DFT results

Compound & Space group & Case & lab value & Method & Remark & Result \\
\hline
WCrSi & I4/mmm & (001) surface, no spin & - & PBEsol & - & specific surface energy 1.67 J m⁻² \\
ErNiSn & P63mc, no. 186 & - & - & r²SCAN & - & compression modulus 95 GPa \\
LiSi8As3 & P21/m & - & - & r²SCAN & - & shear elastic modulus 35 GPa; Young's modulus 85 GPa \\
zirconium dichloride & P-1, no. 2 & - & - & r2SCAN+rVV10 & - & compression modulus 33 GPa \\
La2Ga2I & P63/mmc, no. 194 & - & - & r2SCAN+rVV10 & - & mass per unit volume 6.47 g/cm3; E_compound − E_competing phases 16 meV/atom; cohesive energy Ec 4.29 eV/atom; N(EF) 0.43 per eV per atom \\
VNi5Ge3 & P63/mcm & (10-10) surface & - & r²SCAN & - & E_vac − EF 4.77 eV \\
HgCd3Te4 & P-43m & interstitial Ag & - & r2SCAN+rVV10 & may include the filling of a band & Eb of one added Ag atom -1.29 eV \\
SrSnO2 & Pmmn, no. 59 & start: r²SCAN & - & GW (G0W0 from r2SCAN) & - & theoretical E_gap 2.36 eV \\
Ga4Sb3Se4 & P312 & start: r²SCAN & - & GW (G0W0 from r2SCAN) & - & theoretical E_gap 1.29 eV \\
RbW30Mo12Bi4 & P4/mmm & - & - & r²SCAN & - & E_compound − E_competing phases 53 meV/atom; N(EF) 0.39 per eV per atom \\
TaPtSi & Pnma & - & - & r²SCAN & - & compression modulus 240 GPa \\
Sr2LaAlO5 & Ima2, no. 46 & - & - & PBEsol ΔSCF, scaled to measurement & - & estimated E_abs (Ce³⁺, lowest 4f→5d) 2.79 eV \\
Ca2ThO3 & P63/mmc, no. 194 & - & - & r²SCAN & - & E_f -2.99 eV/atom \\
Ag21Cd3Si7BO32 & R3, no. 146 & - & - & r²SCAN & the magnetic order is undecided & magnetization M 0.08 Bohr magnetons per atom \\
LiCuO2 & Pnma, no. 62 & - & - & r²SCAN & - & volume per atom 9.2 A^3/atom \\
KSr2ZrCu3Zn & P3m1 & - & - & r2SCAN+rVV10 & - & compression modulus 25 GPa \\
Bi2Sb2TeSe5 & P2/m & - & - & HSE06 & - & theoretical direct band gap 0.71 eV \\
CsNbWO5F2 & P1 & (001) surface & - & r2SCAN+rVV10 & - & specific surface energy 0.22 J m⁻² \\
B2SO6 & P21/c, no. 14 & - & - & r2SCAN+rVV10 & - & E_f -1.99 eV/atom \\
KLiBa2Th4N3F13 & Cmmm, no. 65 & (001) slab & - & r2SCAN+rVV10 & - & semilocal ionisation potential IP = E_vac − EV 1.87 eV; electron affinity Eea calculated with a semilocal XC functional -1.80 eV \\
platinum dioxide & Pa-3, no. 205 & - & PtO2 (P-3m1): density 10.2 g/cm³ & r²SCAN & - & mass per unit volume 12.67 g/cm3; E_compound − E_competing phases 54 meV/atom; cohesive energy Ec 4.36 eV/atom \\
CuZnGeO4 & C2221, no. 20 & - & - & HSE06 & - & volume per atom 10.3 A^3/atom \\
BeGa2SiN4 & I-4 & (103) surface & - & r²SCAN & may be polar & specific surface energy 2.92 J m⁻² \\
Si4BiAsH4 & R3m, no. 160 & - & - & HSE06+D3 & - & theoretical E_gap 1.68 eV \\